Q: What does PBE+D3 give for Sn(Sb) in Ca4Sb2Se (P-6m2) (12.5% Sn)?
A: The total spin magnetic moment of the cell is 1 μB and the maximum local spin moment is 0.291 μB.

Task: estimate the r²SCAN result for a (100)-oriented ordered Mg0.8Zn0.2S surface (C2/m) (10.6 Å film) (remark: doubtful: it includes the strain energy of another functional's geometry).
Answer: specific surface energy 1.22 J/m2

Task: estimate the PET-MAD-S 1.6 (machine-learned potential) result for a neutral Al-on-Pt antisite in Mo6PtAl (Pm-3) (32-atom cell, from the pure elements).
Answer: formation energy -0.07 eV

Q: What does LDA give for an atomically thin sheet of WHfSe4 (Cm) (2 layers)?
A: The N(E) within ~0.2 eV of E_F is 0.519 states/eV per atom.

Q: What does PBE give for HfSnSi2O8 (I-4m2)?
A: The atomic volume is 11.0 Å³ per atom.

Task: estimate the PET-MAD-S 1.6 (machine-learned potential) result for Al2GaPAs2 (P1).
Answer: polycrystalline longitudinal sound velocity 5.744 km/s, transverse sound velocity v_t of the polycrystalline aggregate 3.316 km/s and Debye temperature from elastic wave velocities 390.8 K

Task: estimate the r²SCAN+D3(BJ) result for Cl(Te) (next to 1 Hf and 2 Ti) in HfTiSe2Te2 (Pm) (1 in 8).
Answer: substitution energy E_sub -1.39 eV

Q: What does HSE06@PBE give for a (001)-oriented monoclinic GaAlO3 surface (11.1 Å film)?
A: The calculated smallest direct gap is 3.685 eV.
Experimentally, GaAlO3 (alloy, R-3c) has a band gap of 6.45 eV (film, XPS energy-loss onset).

Task: estimate the PET-MAD-S 1.6 (machine-learned potential) result for ordered AlSb0.5As0.5 (P-4m2).
Answer: atomic volume 26.1 Å³ per atom

Q: What does PBEsol give for a (100)-oriented NbAs2 surface (C2/m) (12.2 Å film)?
A: The specific surface energy is 1.65 J/m2.

Task: estimate the PBEsol result for the (001) surface of YGe3 (Cmcm) (3.9 Å film).
Answer: specific surface energy 0.99 J/m2

Task: estimate the PBE result for Al3V2As3 (R32).
Answer: N(E) within ~0.4 eV of E_F 0.613 states/eV per atom, near-E_F spin polarization -11.57 % and maximum local spin moment 1.064 μB